Simulation summary

GGA-PBEsol predicts that tetragonal SnPb2CaTe4 (P4/mmm) (+2.4% equibiaxial strain in (001), other strain components zero) has a calculated VBM–CBM gap of 0.71 eV.
DD-r²SCANH gives hexagonal CdFrCl3 (P63/mmc) a calculated VBM–CBM gap of 6.88 eV.
GGA-PBEsol gives rhombohedral Sc2N (R-3m) a calculated VBM–CBM gap of 0.00 eV.
r²SCAN+rVV10 gives monoclinic SnZrTiS6 (Cm) a calculated VBM–CBM gap of 0.75 eV.
GW (G0W0 from r²SCAN) predicts that rhombohedral Cs2LaKI6 (R3) has a calculated VBM–CBM gap of 5.91 eV.
B3PW91 predicts that orthorhombic Rb2TeS2 (Cmc21) (+3% equibiaxial strain in (001), other strain components zero) has a calculated VBM–CBM gap of 2.35 eV.
HSE gives tetragonal IrTi2Si3 (P4/mmm) (lattice parameters set to Ru2IrSi3 values) a calculated VBM–CBM gap of 0.00 eV.
r²SCAN+D3(BJ)-ATM gives monoclinic SnHgCu2Se3Te (Cm) (-0.5% biaxial strain parallel to (010)) a calculated VBM–CBM gap of 0.00 eV.
PBE0-1/3+SOC gives FrBiBr6 (R-3) (+1.5% biaxial strain in the (11-20) plane) a calculated VBM–CBM gap of 2.49 eV.
evGW0@r²SCAN predicts that orthorhombic VMgO3 (Cmcm) has a calculated VBM–CBM gap of 3.85 eV.
HSE06+D3(BJ) gives InGaTe2 (P3m1) a calculated VBM–CBM gap of 0.73 eV.
vdW-DF2 gives triclinic TiHf2Se3S3 (P1) a calculated VBM–CBM gap of 0.49 eV.
RS-DDH gives Ag2ZnSnS4 (I-42m) (+1% biaxial strain in the (110) plane, other dimensions held) a calculated VBM–CBM gap of 1.41 eV.
mBEEF gives orthorhombic GaAlNb2Zr2 (Cmcm) a calculated VBM–CBM gap of 0.00 eV.
When unstrained Ta2Si (I4/mcm) is measured, the band gap is 0 eV (metallic, no gap). r²SCAN gives tetragonal Ta2Si (I4/mcm) (+3% equibiaxial strain in (001), other strain components zero) a calculated VBM–CBM gap of 0.00 eV.
HISS predicts that cubic Pd7Ti (Fm-3m) (+1.5% biaxial strain parallel to (001)) has a calculated VBM–CBM gap of 0.00 eV.
PBEsol+DMFT gives rhombohedral VScO3 (R3c) a calculated VBM–CBM gap of 0.77 eV.
optPBE-vdW gives Ba4Ge3O10 (I4/mmm) (+1.5% uniaxial strain along [110], other dimensions held) (remark: doubtful: the gap is so narrow that the bands may be crossed or inverted) a calculated VBM–CBM gap of 0.10 eV.
LDA predicts that tetragonal Cu2Ti3 (I4/mmm) (at 2 GPa) has a calculated VBM–CBM gap of 0.00 eV.
LDA gives tetragonal Co3Mo (I4/mmm) (lattice parameters set to MoPt3 values) a calculated VBM–CBM gap of 0.00 eV.
r²SCAN gives YPdAs (F-43m) a calculated VBM–CBM gap of 0.53 eV.
r²SCAN+D3(BJ) predicts that NaAgSe (F-43m) has a calculated VBM–CBM gap of 0.52 eV.
Experimentally, AgGa0.5In0.5Te2 (alloy, I-42d) has a band gap of 1.16 eV (film, 295 K, optical absorption edge). HSE gives Ag2InGaTe4 (I-4) a calculated VBM–CBM gap of 1.10 eV.
In the lab, unstrained BP (F-43m) shows a band gap of 2.1 eV. CAM-B3LYP predicts that wurtzite BP (uniaxial ε_[11-20] = +1.6%, ε⊥ = 0) has a calculated VBM–CBM gap of 4.72 eV.